Calculated properties

Calculations on Fe3Se4 in No. 25 with r2SCAN meta-GGA yield a total magnetic moment per atom of 0.00 μB per atom. Measurements on Fe3Se4 (C2/m) find a saturation moment per atom of 0.1286 μB (powder, experimental value quoted from Lambert-Andron 1969).